Simulation summary

crystal & symmetry & functional & result & observed \\
\hline
strontium orthosilicate & I4/mmm & AM05 & Debye temperature (elastic) 570.8 K & - \\
Au$_3$BiH$_3$La$_3$PSb & R3 & SevenNet-0+D3(BJ) (machine-learned potential) & Debye temperature (elastic) 155.1 K & - \\
AsIn$_3$PSb & Cm & r2SCAN & Debye temperature (elastic) 245.6 K & - \\
Al$_2$CuW & P4/mmm & r2SCAN & Debye temperature (elastic) 403.9 K & - \\
D022 titanium trialuminide & - & PBEsol & Debye temperature (elastic) 679.9 K & Debye temperature = 681 K (single crystal, 295 K, from elastic constants, ultrasonic velocities) \\
PtAs2 & C2/c & r2SCAN & Debye temperature (elastic) 298.5 K & PtAs2 (Pa-3): Debye temperature = 325 K (approximate) \\
GaMnV & I4mm & LDA & Debye temperature (elastic) 511.2 K & - \\
Cl$_5$ISnZr & P1 & HSE06 & Debye temperature (elastic) 114.5 K & - \\
LiIrSe2 & R-3m & PBEsol & Debye temperature (elastic) 226.5 K & - \\
BrCl$_5$Sr$_3$ & Amm2 & PBEsol & Debye temperature (elastic) 215.7 K & - \\
GeIn$_2$MgN$_4$ & I$\bar{4}$2m & HSE06 & Debye temperature (elastic) 491.8 K & - \\
Al$_2$IrNb & P4/mmm & PBEsol & Debye temperature (elastic) 432.6 K & - \\
ordered LiIn$_{0.5}$Al$_{0.5}$Se$_2$ & I$\bar{4}$ & HISS & Debye temperature (elastic) 245.4 K & - \\
Pb$_3$Se$_4$Sn & Cmmm & r2SCAN & Debye temperature (elastic) 214.8 K & - \\
ordered BeCd$_{0.25}$Zn$_{0.75}$S$_2$ & P3m1 & PBEsol & Debye temperature (elastic) 427.1 K & - \\
Ag2BiAsO6 & C2 & SevenNet-0 (machine-learned potential) & Debye temperature (elastic) 201.6 K & - \\
silver cadmium iodide & P$\bar{4}$2m & PBEsol & Debye temperature (elastic) 107.3 K & - \\
Cs$_2$F$_4$O$_2$Os & C2/m & PBEsol & Debye temperature (elastic) 170.1 K & - \\
AgCl$_6$Cs$_2$Ir & P$\bar{3}$m1 & PBEsol & Debye temperature (elastic) 110.4 K & - \\
CSbTi$_2$ & R$\bar{3}$m & PBEsol & Debye temperature (elastic) 350.9 K & - \\
K4PdPtH4 & Cmmm & PBEsol & Debye temperature (elastic) 204.6 K & - \\
ordered W$_{0.5}$Mo$_{0.5}$Pt & P4/mmm & r2SCAN & Debye temperature (elastic) 387.4 K & - \\
ordered BaS$_{0.2}$Se$_{0.8}$ & Immm & PBEsol & Debye temperature (elastic) 220.5 K; harmonic average of the effective mass of holes over crystal directions 0.479 m₀ & - \\
ordered Rb$_{0.5}$K$_{0.5}$Se$_{0.5}$S$_{0.5}$ & P3m1 & PBEsol & Debye temperature (elastic) 184.9 K & - \\